DFT results

| compound | space group | case | expt. | method | remark | result |
|---|---|---|---|---|---|---|
| La2CaAl | P4/mmm | - | - | HSE06 | doubtful: it includes the strain energy of another functional's geometry | E_f -0.19 eV/atom |
| Sc3Ru3BP2 | P-62m | - | - | r²SCAN+SOC | doubtful: it includes the strain energy of another functional's geometry | E_f -1.16 eV/atom |
| W2RuCu | Cmmm | - | - | HISS | - | calculated electronic band gap 0.00 eV |
| CdZrO3 | Pnma | - | - | PBEsol | - | bulk modulus B_0 178 GPa |
| Ir2FeNi | I-4m2 | - | - | PBEsol+SOC | - | density of states within about 0.2 eV of the Fermi energy 1.276 states/eV per atom; maximum local spin moment 2.476 μ_B; magnitude of the largest atomic orbital magnetic moment 0.143 μ_B |
| Al2BAs3 | P3m1 | - | - | HSE06 | - | calculated electronic band gap 1.21 eV |
| LaY4Au | P4/mmm | - | - | PBEsol | - | elastic constant C33 50.30 GPa; elastic constant C44 33.30 GPa; intraband plasma frequency ω_p (isotropic average) 3.385 eV; ab-plane unscreened plasma frequency 3.553 eV; c-axis Drude plasma frequency 3.022 eV; direction-averaged ρλ 14.00 10⁻¹⁶ Ω m² |
| LiAg3HfSe4 | P-43m | - | - | TM | - | E_f -0.60 eV/atom |
| In2BiSbS6 | Pmn21 | -0.75% biaxial strain in the (100) plane | - | r2SCAN | - | elastic strain energy 0.490 meV/atom; mean in-plane stress σ_∥ (positive = tensile) -0.419 GPa |
| BaRhSiO6 | P312 | - | - | SevenNet-l3i5 (machine-learned potential) | - | elastic constant C44 35.39 GPa; Poisson's ratio (Voigt–Reuss–Hill average) 0.343; longitudinal wave velocity of the polycrystalline aggregate 5.532 km s⁻¹; polycrystalline shear wave velocity 2.708 km s⁻¹; Θ_D (elastic) 374.4 K |
| Hf4CoAl | I422 | - | - | PET-OMat-S (machine-learned potential) | without LO-TO splitting | highest phonon wavenumber at q = 0 (without LO–TO splitting) 341 cm^-1 |
| LaCu4In | F-43m | - | - | LDA | doubtful: the gap is so narrow that the bands may be crossed or inverted | calculated electronic band gap 0.08 eV |
| NbPtGa | F-43m | - | - | PBEsol | - | E_f -0.61 eV/atom |
| ordered Ag2Si0.5Ge0.5Se3 | Cm | - | - | PET-OMat-S (machine-learned potential) | - | bulk modulus B_0 46 GPa |
| Nb6VAl | Cmmm | - | - | PBEsol | - | Θ_D (elastic) 324.5 K |
| Ta4C2PS | P-6m2 | - | - | PBEsol | - | lowest zone-center optical phonon frequency (negative if imaginary) 76.34 cm^-1; phonon-limited basal-plane resistivity at 300 K 27.99 uOhm cm; e-ph resistivity at 300 K (I ∥ c) 55.03 uOhm cm; λ_ep 0.829; conduction-electron mean free path at 300 K 4.209 nm |
| ordered Cs1.5K0.5S | P-4m2 | - | - | SCAN+rVV10 | - | hole effective mass (harmonic mean over directions) 2.077 m_e |
| MgZnO2 | P-4m2 | - | Mg0.5Zn0.5O (alloy): band gap 4.5 eV (film, metastable solid solution) | HSE06 | - | calculated electronic band gap 3.44 eV |
| Li2CuAs | P63/mmc | - | - | HSE06 | - | E_f -0.63 eV/atom |
| CrSb2 | I4/mcm | - | saturation moment per atom 0.4 μB (saturation moment) | HSE06 | - | net spin moment 1.19 μ_B/atom |
| LaAl2Si2 | P-3m1 | under biaxial strain of +3% in the (0001) plane, other dimensions fixed | - | r2SCAN | - | lowest zone-center optical phonon frequency (negative if imaginary) 126.0 cm^-1 |
| RbSr2TaO5 | Immm | - | - | SevenNet-l3i5 (machine-learned potential) | - | bulk modulus B_0 95 GPa |
| rock salt ZrC | Fm-3m | - | volume 12.98 Å³/atom (298 K, diffraction) | LDA | - | atomic volume 12.4 Å³ per atom |
| PbPtWO6 | P312 | - | - | PBEsol | without LO-TO splitting | highest phonon wavenumber at q = 0 (without LO–TO splitting) 736 cm^-1 |